Ag2Nb4O11 (R3c): theory against experiment

Lattice constant c
- expt.: 37.045 Å
- calculated, r²SCAN: 37.24 Å

Direct gap
- expt.: 3.3 eV (smallest direct gap, powder, UV-visible diffuse reflectance)
- calculated, HSE06: 3.85 eV
- calculated, r²SCAN: 2.73 eV

Band gap
- expt.: 3.1 eV
- calculated, HSE06: 3.83 eV
- calculated, r²SCAN: 2.72 eV